Computed values

Nb2CAs MAX phase / r²SCAN / mean density of states in a window of roughly ±0.2 eV centred on EF 0.331 states/eV per atom
Ga1 S1, two-dimensional structure, uniaxially strained by -1.6% along a shortest lattice vector / HSE06@PBE / electron affinity 3.3 eV
Mn2AlB2 MAB phase (Cmmm) / GGA-PBE / mean density of states in a window of roughly ±0.2 eV centred on EF 0.507 states/eV per atom / spin polarization ratio near the Fermi energy 30.63 % / maximum spin magnetic moment on a single atom 0.413 μB [observed: ordered moment 0.71 μB (for Mn, 1.6 K, neutron powder diffraction)]
ordered Sc0.75Ga0.25N (Cmmm) / PBEsol+SOC / calculated lowest direct bandgap 0.452 eV
ThO2 (Fm-3m), +2% biaxial strain in the (001) plane, other dimensions held / GGA-PBEsol (remark: doubtful) / hole effective mass (harmonic mean over directions) 1.252 m₀
Si2 Ta1 V1 (Immm) / GGA-PBE / mean density of states in a window of roughly ±0.2 eV centred on EF 0.579 states/eV per atom / average Fermi velocity 5.515 10⁵ m/s
Nb1 S3 Se2 Ta2 Te3 W1 (P3m1), (0001) in-plane biaxial strain of -2% / rVV10 / V/N 23 Å³/atom
zinc-blende Si0.5Sn0.5 / HSE / calculated lowest direct bandgap 1.405 eV